First-principles data

Task: estimate the r2SCAN result for VBN₂ [R3m, no. 160].
Answer: atomic volume 7.4 Å^3/atom

Task: estimate the r2SCAN result for Os₄LuLaB₄ [F222, no. 22].
Answer: atomic volume 14.8 Å^3/atom

Q: What does PBE give for Heusler LaAu2In [Fm-3m]?
A: The atomic volume is 23.8 Å^3/atom.

Task: estimate the r2SCAN+rVV10 result for Ni₂NaF₆ [P6₃/mcm, no. 193].
Answer: atomic volume 12.3 Å^3/atom

Q: What does r2SCANh give for ordered BeGe₀.₅Si₀.₅N₂ [I4̄2m, no. 121]?
A: The atomic volume is 8.7 Å^3/atom.

Task: estimate the r2SCAN+rVV10 result for CdCoTe2 [Pmc21].
Answer: atomic volume 30.0 Å^3/atom

Q: What does PBE give for ZrCrCs₂N₄ [I4̄, no. 82]?
A: The atomic volume is 20.7 Å^3/atom.

Q: What does r2SCAN give for Fe₃Cu₄LaO₁₂ [Im3̄, no. 204]?
A: The atomic volume is 10.0 Å^3/atom.

Q: What does r2SCAN0 give for scheelite-type ZnSrF₄?
A: The atomic volume is 14.2 Å^3/atom.
Experiment gives it a volume of 14.42 Å³/atom (diffraction).

Q: What does r2SCAN give for Li5Ta3S10 [C2/m]?
A: The atomic volume is 19.0 Å^3/atom.

Q: What does PBE give for TiZrSi [P6̄2m, no. 189]?
A: The atomic volume is 17.7 Å^3/atom.

Q: What does r2SCAN+U+rVV10 give for PdFe₂Br₈ [C2/m, no. 12]?
A: The atomic volume is 30.7 Å^3/atom.

Q: What does r2SCAN give for SrTe₂O₇ [Imma, no. 74]?
A: The atomic volume is 13.8 Å^3/atom.

Q: What does r2SCAN give for CoMnSe2 [Pna21]?
A: The atomic volume is 23.1 Å^3/atom.

Task: estimate the PBEsol result for LuB2C2 [P4/mbm].
Answer: atomic volume 9.5 Å^3/atom
Experimentally, it has a volume of 9.76 Å³/atom (diffraction).

Task: estimate the HSE06 result for CuYSe₂ [P2/m, no. 10].
Answer: atomic volume 23.4 Å^3/atom

Q: What does r2SCAN+rVV10 give for NiAg₂Br₆ [R3̄, no. 148] (NM calculation)?
A: The atomic volume is 24.6 Å^3/atom.

Task: estimate the HSE06 result for Mg₂PbF₆ [C2/m, no. 12].
Answer: atomic volume 14.6 Å^3/atom

Task: estimate the r2SCAN+rVV10 result for HgAuAgP₂ [Cmcm, no. 63].
Answer: atomic volume 21.0 Å^3/atom

Q: What does r2SCAN give for ScCs₅O₂I₄ [P1̄, no. 2]?
A: The atomic volume is 45.5 Å^3/atom.

Task: estimate the r2SCAN result for Ti₂FeRbO₆ [P2/m, no. 10].
Answer: atomic volume 13.9 Å^3/atom

Q: What does r2SCAN give for Co₅BaSb₃ [Cmcm, no. 63]?
A: The atomic volume is 18.8 Å^3/atom.

Task: estimate the r2SCAN+U result for Cs₃NiO₆ [P1̄, no. 2].
Answer: atomic volume 23.3 Å^3/atom

Q: What does HSEsol give for TlYSe2 [R-3m]?
A: The atomic volume is 28.0 Å^3/atom.